DFT results

Calculations on ZrTaN3 (space group Ibca) with r²SCAN yield a volume of 12 Å³ per atom.
With r²SCAN+rVV10, we obtain for Na4PbO4 (space group P-1) a volume of 15 Å³ per atom.
Calculations on layered Li2Ti3O7 with r²SCAN yield a volume of 11 Å³ per atom.
With PBEsol, we obtain for Sc3AlC4 (space group Immm) a volume of 11 Å³ per atom.
Calculations on diopside (CaMgSi2O6) with HSEsol yield a volume of 11 Å³ per atom. Experiment gives it a volume of 10.93 Å³/atom (10 K, diffraction).
Calculations on SrPr2O4 (space group Pnma) with r²SCAN yield a volume of 16 Å³ per atom. In experiments on SrPr2O4 (Pna21), the volume is 15.86 Å³/atom (diffraction).
Calculations on La3BiO2 (space group I4/mmm) with r²SCAN yield a volume of 24 Å³ per atom.
With r²SCAN, we obtain for ZrTi2 (space group P6/mmm) a volume of 20 Å³ per atom.
With r²SCAN, we obtain for ThRuAsN (space group P4/nmm) a volume of 18 Å³ per atom.
With HSE06, we obtain for wolframite-type ScTaO4 a volume of 12 Å³ per atom.
With r²SCAN, we obtain for cubic CdO2 (space group Pa-3) a volume of 12 Å³ per atom.
With r²SCAN, we obtain for Mg2RuGa (space group Fm-3m) a volume of 16 Å³ per atom.
Calculations on Sc8In7HfF48 (space group R-3) with r²SCAN yield a volume of 15 Å³ per atom.
With r²SCAN, we obtain for Ca2MgPd2 (space group Immm) a volume of 23 Å³ per atom.
With r²SCAN+rVV10, we obtain for HgPb7 (space group Fm-3m) a volume of 30 Å³ per atom.
Calculations on CaB2C2 (space group I4/mcm) with r²SCAN yield a volume of 11 Å³ per atom.
With r²SCAN+rVV10, we obtain for TlV2Te4 (space group C2/m) a volume of 29 Å³ per atom.
Calculations on MgNi2O4 (space group I4_1/amd) with r²SCAN+U+rVV10 yield a volume of 10 Å³ per atom.
Calculations on scheelite-type PrAsO4 with HSE06 yield a volume of 13 Å³ per atom.
Calculations on α-NbO2 with r²SCAN+rVV10 yield a volume of 12 Å³ per atom. When it is measured, the volume is 11.71 Å³/atom (diffraction).
Calculations on MgTi2O4 (space group R3m) with r²SCAN yield a volume of 11 Å³ per atom.
With r²SCAN, we obtain for W5B18P (space group P3m1) a volume of 9 Å³ per atom.
With r²SCAN, we obtain for CsDy(C2O4)(SO4)·H2O (space group P21/c) a volume of 13 Å³ per atom. Measurements on CsDy(C2O4)(SO4)·H2O (P21/c) find a volume of 13.48 Å³/atom (273 K, diffraction).
With r²SCAN+U, we obtain for Nd8MnCr7O24 (space group P-1) a volume of 12 Å³ per atom.